crystal; space group; system; theory; remark; result; experiment
WPd; P4/nmm; -; HISS; -; compression modulus 248 GPa; -
Sb2RuFeO6; Cm; -1.5% uniaxial strain along [100]; r²SCAN; -; "near-Fermi-level density of states (DOS, window half-width ≈ 0.2 eV) 0.264 states/eV per atom; spin polarisation in the vicinity of the Fermi level -99.81 %; max. atomic spin moment m_s 4.053 μ_B; E_strained − E_unstrained 1.061 meV per atom; uniaxial stress (tension positive) -1.482 GPa"; -
Mn3Rh; P-4m2; +1.8% shear strain between [001] and [110]; PBEsol; -; "mean distance to the closest neighbouring atom 2.515 Å; shortest Mn–neighbor distance in the first coordination shell 2.513 Å; d_max from Mn to its first coordination shell 2.613 Å"; -
Zr2NbB4; Immm; on the lattice of Ti2NbB4; r²SCAN; -; near-Fermi-level density of states (DOS, window half-width ≈ 0.2 eV) 0.322 states/eV per atom; -
AuAgIr8; P2/m, no. 10; -; HSE03; -; near-Fermi-level density of states (DOS, window half-width ≈ 0.2 eV) 0.786 states/eV per atom; -
LiNO3; R-3c; -; PBEsol; doubtful; hole effective mass (harmonic mean over directions) 3.521 m0; -
Bi2Se3; C2/m, no. 12; at 1 GPa; vdW-DF2; -; volume per atom 32.0 A^3/atom; Bi2Se3 (R-3m) at ambient pressure: volume 28.38 Å³/atom (diffraction)
Ni3Mn3Fe; R3m, no. 160; [0001] axis strained by +1.6%, remaining dimensions unchanged; v2-sregTM; -; near-Fermi-level density of states (DOS, window half-width ≈ 0.2 eV) 1.548 states/eV per atom; -
Ag2SrSeTe; P3m1, no. 156; biaxially strained by +3% in the (10-10) plane; PET-OMAD-S (machine-learned potential); -; volume per atom 26.7 A^3/atom; -
In5PAs4; Imm2; -; PBEsol; -; calculated band gap E_g 0.00 eV; -
B5N3As2; Cm; +2% biaxial strain in the (001) plane; r²SCAN; -; calculated band gap E_g 0.43 eV; -
Ta2Nb2SSe7; P3m1, no. 156; -; r²SCAN+D3(BJ); -; "density ρ 7.244 g/cm³; mean distance to the closest neighbouring atom 2.574 Å; a-axis lattice constant 3.468 Å; lattice parameter c 24.93 Å; average nearest-neighbor distance at the 6-coordinate Nb site 2.596 Å"; -
Tl2Te5; Cmc21, no. 36; -; LDA; -; near-Fermi-level density of states (DOS, window half-width ≈ 0.4 eV) 0.259 states/eV per atom; -
WHfAg2O6; R3, no. 146; -; SevenNet-l3i5 (machine-learned potential); -; volume per atom 14.4 A^3/atom; -
MnVZr2Ge2; P-4m2, no. 115; -; r²SCAN; "doubtful; without LO-TO splitting"; highest Γ-point phonon frequency 293 1/cm; -
K5H4Br; R-3m; -; PET-MAD-S 1.6 (machine-learned potential); -; formation enthalpy -0.63 eV atom⁻¹; -
NpCs2Cl6; Fm-3m, no. 225; -; PBEsol; -; magnetic moment per atom 0.33 μ_B/atom; -
WSr3O6; C2/m, no. 12; biaxially strained by +1% in the (010) plane; r²SCAN; -; calculated lowest direct bandgap 3.562 eV; -
WNb6Si; Pm-3, no. 200; -; PBEsol; -; "Poisson's ratio (Hill) 0.322; v_L (polycrystal) 5.747 km s⁻¹; speed of sound (shear waves, polycrystal) 2.947 km s⁻¹; Debye temperature from elastic constants 384.0 K"; -
InB3N2P2; Pmm2, no. 25; +3% biaxial (010) strain at constant perpendicular cell length; r²SCAN+rVV10; -; calculated band gap E_g 0.17 eV; -
Hg3STe2; Imm2, no. 44; -; PBEsol; -; compression modulus 46 GPa; -
CdB2O3F2; P31m, no. 157; -; HSE06; doubtful: it includes the strain energy of another functional's geometry; formation enthalpy -2.38 eV atom⁻¹; -
C10H12O8; P-1, no. 2; at 1 GPa; r²SCAN50; -; calculated band gap E_g 7.75 eV; -
SnAuSb; P213, no. 198; biaxially strained by +1% in the (001) plane; PBEsol; -; volume per atom 24.6 A^3/atom; -